* Ti8C4O3 (C2/m, No. 12): DFT-r2SCAN bulk elastic modulus 223 GPa
* Ag2B2TeSe3 (C2, No. 5): DFT-HSE06 volume per atom 20.2 Å^3/atom
* Zr2VC3 (Immm, No. 71): PBEsol+DMFT at 600 K with a fixed double counting, paramagnetic DMFT spectral gap in the paramagnetic state 0.0 eV, DMFT mass enhancement 1.14, DMFT-calculated electronic heat capacity coefficient per f.u. 6.6 mJ/(mol K²), largest unscreened (instantaneous) local moment along one axis within DMFT 1.75 Bohr magnetons, largest PM-state long-lived site magnetic moment along one axis calculated with DMFT 0.15 Bohr magnetons
* gallium(III) selenide (R-3c, No. 167), (10-14) slab: DFT-r2SCAN surface energy σ 0.10 J/m2
* Rb6O2Te (P4/mmm, No. 123): DFT-r2SCAN E_f -1.07 eV atom⁻¹
* Ruddlesden–Popper Ba3Zr2O7: the RPA on formation and cohesion (on r2SCAN's orbitals) RPA cohesive energy 6.35 eV atom⁻¹
* Sc2Mo (P4/nmm, No. 129): DFT-r2SCAN modulus of rigidity 46 GPa, E-modulus 115 GPa
* Mg2MnGa3 (Cmcm), (111) surface: DFT-r2SCAN E_vac − E_F 3.91 eV
* BaRuO4 (I41/a): DFT-r2SCAN bulk elastic modulus 64 GPa
* antifluorite lithium oxide: derived from diffusion Monte Carlo on cohesion (with LDA's fixed nodes) and from the RPA on formation and cohesion (on r2SCAN's orbitals) cohesive energy missed by the RPA 0.21 eV atom⁻¹
* MgFeCrO4 (Imma, No. 74), start: r²SCAN: DFT (r2SCAN) band gap of the r2SCAN starting point for G0W0 0.73 eV
* TaFe (R-3m, No. 166): DFT-r2SCAN volumetric mass density 13.51 g/cm3, ΔE vs. competing phases 1 meV per atom, cohesive energy 6.40 eV atom⁻¹, DOS at E_F 0.77 per eV per atom
* KC6O3NH4 (P21/c): evGW0 from r2SCAN minimum direct band gap (evGW0) 4.52 eV
* ErCrF6 (Fm-3m, No. 225): DFT-r2SCAN (remark: 4f moments left out; the magnetic order is undecided) largest atom-resolved magnetic moment 2.40 Bohr magnetons, volume magnetization μ_0M 0.26 T
* LaAg2Bi2 (Cmcm, No. 63), (1 1 1) slab: r2SCAN+rVV10 surface energy σ 0.92 J/m2
* Zr2Fe3Ga (P6_3/mmc, No. 194): PBEsol+DMFT at 600 K with a fixed double counting, paramagnetic DMFT spectral gap in the paramagnetic state 0.0 eV, DMFT mass enhancement 2.77, DMFT-calculated electronic heat capacity coefficient per f.u. 118.4 mJ/(mol K²), largest unscreened (instantaneous) local moment along one axis within DMFT 2.09 Bohr magnetons, largest PM-state long-lived site magnetic moment along one axis calculated with DMFT 1.14 Bohr magnetons
* Cu3Ti3S8 (R-3m, No. 166), (01-15) slab: DFT-r2SCAN (remark: perhaps lowered by a distortion) surface energy σ 0.43 J/m2
* Ti3Fe2Be (P4/mmm, No. 123): DFT-r2SCAN volume per atom 12.6 Å^3/atom
* RhCu7 (Fm-3m, No. 225): DFT-r2SCAN magnetization M 0.00 μB per atom
* HT-lithium cobalt oxide: the RPA on formation and cohesion (on r2SCAN's orbitals) RPA cohesive energy 4.33 eV atom⁻¹
* TiNiAs (Pnma, No. 62), temperature: 1600: PET-MAD maximum minus minimum axial CTE (300–1600 K, uMLIP MD) 4.1 ×10⁻⁶ K⁻¹
* epsilon-TiH2 (I4/mmm): the RPA on the volume (on r2SCAN's orbitals) V_RPA 7.15 Å^3/atom [experiment: volume 7.25 Å³/atom (diffraction)]
* Ca2TeO5 (C2/c, No. 15): DFT-HSE06 calculated minimum direct band gap 4.54 eV
* In2SnSe (I-42d): DFT-HSE06 HSE06 Young's modulus 46 GPa, shear modulus (HSE06) 18 GPa, B_0 34.4 GPa